Calculated properties

We ran PBEsol on O substituting for C in Zr4Al2CN (space group P-3m1) (1 in 4) and found that its lattice parameter a is 3.250 Å, its c-axis length is 14.31 Å, its doped-site bond distance d_avg, averaged over the 6 nearest neighbours is 2.278 Å and its lattice volume change on a per-atom basis is -1.149 %. When 2H-tantalum disulfide (space group P63/mmc) is calculated with PBE+D3(BJ), the lattice parameter a is 3.300 Å, the c-axis length is 11.74 Å, the calculated density is 7.351 g cm⁻³, the average nearest-neighbor distance is 2.467 Å and the average layer-to-layer distance is 5.869 Å. Experiment gives it a = 3.316 Å (2H (C27)) and a density of 6.86 g/cm³ (hexagonal). When Ge3C (space group P63mc) is calculated with PBEsol, the lattice parameter a is 3.594 Å and the c-axis length is 12.22 Å. When a sheet of Pt3S2Se4 is calculated with PBEsol, the lattice parameter a is 3.640 Å, the unit-cell edge length b is 18.93 Å, the average nearest-neighbor distance is 2.442 Å, the thickness between the outermost atoms is 2.631 Å and the mean separation ⟨d⟩ between sulfur and its 3 closest neighbors is 2.392 Å. We ran PBEsol on Au on the Ir site in IrCuAl2 (space group P63mc) (1 in 8) and found that its lattice parameter a is 4.149 Å, its c-axis length is 7.806 Å, its doped-site bond distance d_avg, averaged over the 11 nearest neighbours is 2.684 Å and its lattice volume change on a per-atom basis is 0.730 %. We ran PBE on tetragonal silicon disulfide (space group I-42d) and found that its lattice parameter a is 5.638 Å and its c-axis length is 8.716 Å. Experiment gives it a = 5.42, c = 8.718 Å (diffraction). We ran PBE on CrTiS4 (space group Cmmm) and found that its lattice parameter a is 8.042 Å, its unit-cell edge length b is 8.087 Å and its c-axis length is 3.439 Å. We ran PBE on Pb4SeS3 (space group Pm-3m) and found that its lattice parameter a is 6.061 Å, its calculated density is 7.489 g cm⁻³, its average nearest-neighbor distance is 3.030 Å and its mean separation ⟨d⟩ between lead and its 6 closest neighbors is 3.030 Å. When Hf substituting for Ti in C54 TiSi2 (space group Fddd) (12.5% Hf) is calculated with PBE, the lattice parameter a is 4.838 Å, the unit-cell edge length b is 8.313 Å, the c-axis length is 8.614 Å, the doped-site bond distance d_avg, averaged over the 10 nearest neighbours is 2.750 Å and the lattice volume change on a per-atom basis is 1.933 %. We ran r2SCAN on Pb on the Ag site in tetragonal silver indium selenide (1 in 8) and found that its lattice parameter a is 6.229 Å, its c-axis length is 11.98 Å, its doped-site bond distance d_avg, averaged over the 4 nearest neighbours is 2.943 Å and its lattice volume change on a per-atom basis is 3.457 %. We ran PBEsol on Au on the Cu site (next to 2 Al, 6 Cu and 4 Ni) in NiCu2Al (space group P2/m) (under +3.6% of biaxial strain in the (010) plane (on the ordered crystal's own axes), 6.25% Au) and found that its lattice parameter a is 4.321 Å, its unit-cell edge length b is 2.631 Å, its c-axis length is 4.450 Å, its doped-site bond distance d_avg, averaged over the 12 nearest neighbours is 2.647 Å and its lattice volume change on a per-atom basis is 0.881 %. We ran PBE+D3(BJ) on HfZrS4 (space group P-3m1) and found that its lattice parameter a is 3.619 Å and its c-axis length is 22.92 Å.